With TPSS, we obtain for TaTiRu2Co2 [Imm2] a near-Fermi-level density of states (DOS, window half-width ≈ 0.2 eV) of 1.224 states/eV per atom.
With RPBE, we obtain for TiWRuCu [P4mm] a near-Fermi-level density of states (DOS, window half-width ≈ 0.2 eV) of 0.732 states/eV per atom and an average Fermi velocity of 3.136 10⁵ m/s.
Calculations on W2Mo [#164] (+0.75% equibiaxial strain in (0001)) with SCAN yield a near-Fermi-level density of states (DOS, window half-width ≈ 0.2 eV) of 0.451 states/eV per atom and an average Fermi velocity of 8.378 10⁵ m/s.
Calculations on CoSbO4 [#119] (+0.8% equibiaxial strain in (100)) with LDA yield a near-Fermi-level density of states (DOS, window half-width ≈ 0.2 eV) of 0.425 states/eV per atom and a spin polarization near EF of -54.95 %.
Calculations on HfWC2 [#166] with optB88-vdW yield a near-Fermi-level density of states (DOS, window half-width ≈ 0.2 eV) of 0.284 states/eV per atom and an average Fermi velocity of 5.994 10⁵ m/s.
Calculations on SnSi3Ge4 [#156] (+3% shear, axes [0001] and [1-100]) with LDA yield a near-Fermi-level density of states (DOS, window half-width ≈ 0.2 eV) of 0.108 states/eV per atom, an E(ε) − E(0) of 2.433 meV atom⁻¹ and a shear stress τ of 1.161 GPa.
Calculations on CaHfH6 [C2/m] with LDA (remark: doubtful) yield a near-Fermi-level density of states (DOS, window half-width ≈ 0.2 eV) of 0.035 states/eV per atom.
Calculations on Hf2Mo2CN [Cmmm] (on the lattice of Ti2Mo2CN) with PBE yield a near-Fermi-level density of states (DOS, window half-width ≈ 0.2 eV) of 0.582 states/eV per atom.
With vdW-DF-C09, we obtain for WTaSTe3 [P3m1] (at 4 GPa) a near-Fermi-level density of states (DOS, window half-width ≈ 0.2 eV) of 0.816 states/eV per atom.
Calculations on NiSbSe4 [P2/m] (+0.75% biaxial strain in the (001) plane) with PBEsol yield a near-Fermi-level density of states (DOS, window half-width ≈ 0.2 eV) of 0.475 states/eV per atom, an E(ε) − E(0) of 0.469 meV atom⁻¹ and an average in-plane stress (tensile positive) of 0.602 GPa.
With PBE, we obtain for MgIn3 [#139] a near-Fermi-level density of states (DOS, window half-width ≈ 0.2 eV) of 0.438 states/eV per atom, an average Fermi velocity of 12.19 10⁵ m/s, a GH of 7.63 GPa, an isotropic Young's modulus in the Voigt–Reuss–Hill (VRH) scheme of 21.41 GPa, an energy relative to the P4/mmm phase of -3.20 meV atom⁻¹ and a Poisson's ratio (Voigt–Reuss–Hill average) of 0.404.
With r2SCAN, we obtain for Ti3Pd3GeSi2 [#189] a near-Fermi-level density of states (DOS, window half-width ≈ 0.2 eV) of 0.487 states/eV per atom.
With LDA, we obtain for Mg3Al [#221] a near-Fermi-level density of states (DOS, window half-width ≈ 0.2 eV) of 0.406 states/eV per atom and an average Fermi velocity of 10.37 10⁵ m/s.
Calculations on Ti3Cr3S [#8] with PBEsol yield a near-Fermi-level density of states (DOS, window half-width ≈ 0.2 eV) of 0.754 states/eV per atom.
With r2SCAN, we obtain for Ga2TeS [#166] a near-Fermi-level density of states (DOS, window half-width ≈ 0.2 eV) of 0.428 states/eV per atom and an average Fermi velocity of 8.342 10⁵ m/s.
Calculations on ZrCuSi2 [#129] with revPBE yield a near-Fermi-level density of states (DOS, window half-width ≈ 0.2 eV) of 0.408 states/eV per atom.
Calculations on NbReS4 [#187] with r2SCAN yield a near-Fermi-level density of states (DOS, window half-width ≈ 0.2 eV) of 0.534 states/eV per atom, a spin polarization near EF of 21.94 % and a maximum spin magnetic moment on a single atom of 0.489 μB.
Calculations on Nb5VN3 [#8] (-0.75% equibiaxial strain in (001)) with RPBE yield a near-Fermi-level density of states (DOS, window half-width ≈ 0.2 eV) of 0.442 states/eV per atom.
With PBEsol, we obtain for SnSiC2 [Pmm2] a near-Fermi-level density of states (DOS, window half-width ≈ 0.2 eV) of 0.342 states/eV per atom and an average Fermi velocity of 6.869 10⁵ m/s.
With PBEsol, we obtain for Cd2Mg2S3Te [Pmmm] (at 2 GPa) a near-Fermi-level density of states (DOS, window half-width ≈ 0.2 eV) of 0.082 states/eV per atom.
With PBE, we obtain for Ti3NbSi4 [#47] a near-Fermi-level density of states (DOS, window half-width ≈ 0.2 eV) of 0.612 states/eV per atom.
Calculations on Zn2LaTaN4 [#119] (at 6 GPa) with WC yield a near-Fermi-level density of states (DOS, window half-width ≈ 0.2 eV) of 0.013 states/eV per atom.
Calculations on purple plague (AuAl2) [Fm-3m] with RPBE yield a near-Fermi-level density of states (DOS, window half-width ≈ 0.2 eV) of 0.309 states/eV per atom and an average Fermi velocity of 10.90 10⁵ m/s.
With r2SCAN, we obtain for AgCu4NiSn2 [#160] a near-Fermi-level density of states (DOS, window half-width ≈ 0.2 eV) of 0.292 states/eV per atom.
In the lab, KMnP (P4/nmm) shows an ordered moment of 3.96 μB (powder, for Mn, 12 K, neutron diffraction). With PBE, we obtain for KMnP [#129] (remark: not the ground state) a near-Fermi-level density of states (DOS, window half-width ≈ 0.2 eV) of 0.745 states/eV per atom, a spin polarization near EF of -45.10 % and a maximum spin magnetic moment on a single atom of 1.755 μB.
Calculations on AuO2F6 [P-1] (at 1.5 GPa) with r²SCAN+D3(BJ) (remark: doubtful: the average over energy may be far from the value at the Fermi level itself, and can even change the other way) yield a near-Fermi-level density of states (DOS, window half-width ≈ 0.2 eV) of 0.716 states/eV per atom.
Calculations on CuBi [P63/mmc] (+2.4% uniaxial strain along [1-100]) with PBEsol yield a near-Fermi-level density of states (DOS, window half-width ≈ 0.2 eV) of 0.404 states/eV per atom, an average Fermi velocity of 8.726 10⁵ m/s, an E(ε) − E(0) of 2.436 meV atom⁻¹ and a stress along the uniaxial loading direction (positive for tension) of 1.760 GPa.
Calculations on In2Sb2SeTe5 [Cm] with PBE+D3(BJ) yield a near-Fermi-level density of states (DOS, window half-width ≈ 0.2 eV) of 0.256 states/eV per atom.
With LDA, we obtain for IrPtSi2 [Pmn21] a near-Fermi-level density of states (DOS, window half-width ≈ 0.2 eV) of 0.134 states/eV per atom.
With PBE, we obtain for Ti2Au3In3 [#38] (cell parameters taken from Hf2Au3In3) a near-Fermi-level density of states (DOS, window half-width ≈ 0.2 eV) of 0.680 states/eV per atom.
Calculations on Sr2ZrRuO6 [#12] (uniaxially strained by -2.4% along [001]) with PBE yield a near-Fermi-level density of states (DOS, window half-width ≈ 0.2 eV) of 0.269 states/eV per atom, a spin polarization near EF of -98.62 %, a maximum spin magnetic moment on a single atom of 1.406 μB, an E(ε) − E(0) of 5.031 meV atom⁻¹ and a stress along the uniaxial loading direction (positive for tension) of -4.880 GPa.
Calculations on a sheet of WNbSe4 with GFN1-xTB (tight binding) (remark: doubtful: it relaxed to a cell whose proportions differ from the given one's by over 8%) yield a near-Fermi-level density of states (DOS, window half-width ≈ 0.2 eV) of 0.303 states/eV per atom.